{"compound": "MgHgO2", "space_group": "R-3m", "system": "at 4 GPa", "method": "evGW0@r²SCAN", "calculated band gap [eV]": 3.17}
{"compound": "RbVCl₃", "space_group": "P6₃/mmc, no. 194", "system": "at the lattice parameters of CsVCl₃", "method": "PBEsol", "calculated band gap [eV]": 0.00}
{"compound": "SiP", "space_group": "R-3m", "method": "HSE06+D3(BJ)", "calculated band gap [eV]": 0.60, "experiment": "SiP (Cmc21): band gap 1.71 eV"}
{"compound": "Tl₂NaRhF₆", "space_group": "Fm3̄m, no. 225", "method": "r²SCAN+rVV10", "calculated band gap [eV]": 2.36}
{"compound": "ordered Mg₀.₂₅Zn₀.₇₅S", "space_group": "P4̄3m, no. 215", "system": "-4.5% (001) biaxial strain, out-of-plane dimension fixed", "method": "HSE06", "calculated band gap [eV]": 3.97, "experiment": "Mg0.25Zn0.75S (alloy, P63mc): band gap 3.95 eV (film, 300 K, optical transmission)"}
{"compound": "Mg2Zn2Se3Te", "space_group": "C2", "system": "on the lattice of Cd2Zn2Se3Te", "method": "PBE0", "calculated band gap [eV]": 3.21}
{"compound": "Al2PAs", "space_group": "P3m1", "method": "optB86b-vdW", "calculated band gap [eV]": 1.59}
{"compound": "TiTa₂Al₂", "space_group": "P4/mbm, no. 127", "method": "r²SCAN", "calculated band gap [eV]": 0.00}
{"compound": "ScNbMoGa", "space_group": "P4mm, no. 99", "system": "+1% (110) biaxial strain, out-of-plane dimension fixed", "method": "optB88-vdW", "calculated band gap [eV]": 0.00}
{"compound": "BeTe", "space_group": "F-43m", "method": "PBEsol+D3(BJ)", "calculated band gap [eV]": 1.73, "experiment": "band gap 2.8 eV"}
{"compound": "VMo₂TaS₈", "space_group": "Pmm2, no. 25", "method": "HSE06+D3(BJ)", "calculated band gap [eV]": 0.00}
{"compound": "Ca₂HgSSe₂", "space_group": "Cmc2₁, no. 36", "method": "r²SCAN", "calculated band gap [eV]": 1.89}